Computed values

Mo₂RhNi in No. 139 by PET-OMat-S (machine-learned potential) -> Hill shear modulus 100.9 GPa, modulus of elasticity (Hill average) 265.7 GPa, single-crystal elastic constant C11 303.2 GPa, single-crystal elastic constant C12 219.8 GPa, single-crystal elastic constant C13 196.9 GPa, single-crystal elastic constant C33 344.3 GPa
calcium metatantalate in No. 12 by PBEsol -> cell volume per atom 13.7 Å^3/atom; vs observed: CaTa2O6 (Pnma): volume = 12.41 Å³/atom (diffraction)
LiZrSe2 in P-3m1, +1.5% uniaxial strain along [0001] by LDA -> wavenumber of the lowest-lying optical phonon at the Brillouin zone centre (negative if imaginary) 147.6 cm^-1
InSbS₃ in No. 36 by HISS -> computed minimum direct band gap 1.959 eV
IrNiCu₄ in No. 123 by HSE06 -> electronic density of states near the Fermi level (within about 0.2 eV) 0.513 states/eV per atom
Cs2CuAuI6 in I4/mmm by PBEsol (remark: doubtful) -> static εr 16.3
magnesium boron nitride in No. 194 by RS-DDH -> computed energy band gap 3.24 eV
beta-niobium monohydride by r2SCAN (remark: without LO-TO splitting) -> top zone-centre optical mode 1492 cm^-1
CrRh2 in P63/mmc, +2% biaxial strain in the (11-20) plane, other dimensions held by r2SCAN -> mean nearest-neighbour distance 2.546 angstrom, d_min(Cr–first shell) 2.546 angstrom, first-shell Cr bond distance (max.) 2.692 angstrom
RbLi₂BiBr₃Cl₃ in No. 1 by r2SCAN -> computed energy band gap 4.00 eV
K2PbCl6 in P-3m1 by HISS+SOC -> effective mass of electrons 0.61 m0
CaScLi₂Ga₂ in No. 164, +1.5% biaxial strain in the (0001) plane by r2SCAN -> wavenumber of the lowest-lying optical phonon at the Brillouin zone centre (negative if imaginary) 84.62 cm^-1
IrSnS in No. 14 by r2SCAN -> crystal density 10.06 g cm⁻³, mean nearest-neighbour distance 2.439 angstrom, unit-cell parameter a 6.259 angstrom, b-axis length 6.200 angstrom, lattice parameter c 6.274 angstrom, lattice angle β of the conventional cell 111.5 degrees
BaPdBi₂ in No. 63 by PBEsol -> wavenumber of the lowest-lying optical phonon at the Brillouin zone centre (negative if imaginary) 21.11 cm^-1
Cs₃KMoWO₈ in No. 156 by PBEsol (remark: doubtful) -> hole effective mass (harmonic mean over directions) 4.461 m0
zinc blende mercuric selenide by PBEsol -> highest Gamma-point phonon wavenumber of the calculated cell 166.4 cm^-1
TaTi₂MoCo₂ in No. 42 by PBEsol -> longitudinal wave velocity of the polycrystalline aggregate 5.496 km s⁻¹, isotropic aggregate VS 2.507 km s⁻¹, elastic-constant Debye temperature TD 347.6 K
MgHg2ZnSe4 in R3m, on the lattice of MgHg2ZnS4 by HISS -> computed energy band gap 1.68 eV
indium(I) sulfide in No. 63 by vdW-DF-C09 -> cell volume per atom 24.7 Å^3/atom
hexagonal InFeO₃ in No. 194, at 12 GPa by r²SCAN+SOC (remark: not the ground state) -> computed energy band gap 0.00 eV
B₂NP in No. 122 by SOGGA11 -> effective mass of electrons 0.31 m0
Rb₃KTe₂ in No. 115 by PBEsol -> formation energy -0.99 eV/atom
MgCdZn₃S₅ in No. 160, -1% uniaxial strain along [1-100] by PBEsol -> energy relative to the unstrained structure 0.468 meV per atom, uniaxial stress σ (positive in tension) -0.710 GPa
Sr₄La₂AlInO₂ in No. 139 by r2SCAN -> crystal density 4.925 g cm⁻³, mean nearest-neighbour distance 2.776 angstrom, unit-cell parameter a 7.240 angstrom, lattice parameter c 10.32 angstrom, mean distance between the strontium site and the 2 closest atoms 2.560 angstrom